Computed values

cubic SrZrO3 in Pm-3m by hybrid DFT (HSE06) → calculated E_g 4.91 eV
orthorhombic HfTiN in Cmmm, -1.2% axial strain in the [010] direction by DFT-PBEsol → calculated E_g 0.00 eV
hexagonal GdCu₅, biaxially strained by +1% in the (0001) plane by LDA+U → calculated E_g 0.00 eV
CoPtSi2 in Pmc21, +2.25% shear strain between [100] and [010] by DFT-PBEsol → calculated E_g 0.00 eV
Ga2Al2N3P in Pmm2 by DFT (LDA) → calculated E_g 0.00 eV
orthorhombic ScNbH₂ in Pmmm, +3.6% biaxial (100) strain at constant perpendicular cell length by DFT (r2SCAN) → calculated E_g 0.00 eV
W2MoSi6 in C222, +0.5% biaxial strain in the (001) plane by DFT (LDA) → calculated E_g 0.00 eV
orthorhombic Mg₆CuSn in Amm2, +3% biaxial (001) strain at constant perpendicular cell length by PBE+D3(BJ) → calculated E_g 0.00 eV
In2Ni3Sn2 in C2/m by DFT-PBE → calculated E_g 0.00 eV
YSc2N3 in I4/mmm, +0.8% biaxial strain in the (001) plane by HSEsol → calculated E_g 0.94 eV
CdZnSe2 in P63mc, -1.5% biaxial strain in the (0001) plane by DFT-PBEsol → calculated E_g 0.59 eV [measured: unstrained CdZnSe2 (alloy, F-43m): band gap = 2.1 eV (experimental value quoted from Adachi's 2009 compilation)]
orthorhombic NbMnB₂ in Amm2, NSP calculation by DFT (r2SCAN) → calculated E_g 0.00 eV
Sm-123 (Sm123) by hybrid DFT (HSE06) → calculated E_g 0.00 eV
trigonal Pb₃Zn₃SSe₅ in P3m1 by RPBE → calculated E_g 0.69 eV
CdF2, sheet, +1% biaxial strain in its plane by DFT-PBE → calculated E_g 3.86 eV
marcasite-type FeP2 in Pnnm by PBEsol0 → calculated E_g 2.34 eV [measured: band gap = 0.4 eV (C18)]
wurtzite magnesium telluride, biaxially strained by +1.6% in the (112̄0) plane by GW (G0W0@PBE) → calculated E_g 3.37 eV [measured: unstrained MgTe (β, wurtzite, P63mc): band gap = 3.49 eV (direct)]
tetragonal MgCu₂GeTe₄ in I4̄, lattice parameters set to MgCu₂SnTe₄ values by DFT-PBEsol → calculated E_g 0.00 eV
orthorhombic Ga₅P₂As₂Sb in Imm2, lattice parameters set to Al₅P₂As₂Sb values by HSE06+D3(BJ) → calculated E_g 1.23 eV
Si5GeN8 in Cc by HSE06@PBE → calculated E_g 5.81 eV
tetragonal Zr₃GeO₈ in I4̄2m by HSE06@PBE → calculated E_g 6.03 eV
tetragonal Mg₂ZnO₃ in I4/mmm by DFT (r2SCAN) → calculated E_g 3.11 eV
LiAlTi2O6 in Pmm2 by SCAN → calculated E_g 3.44 eV
In4Al4P4Sb3As in R3m, -0.5% biaxial strain in the (0001) plane by DFT-PBE → calculated E_g 0.23 eV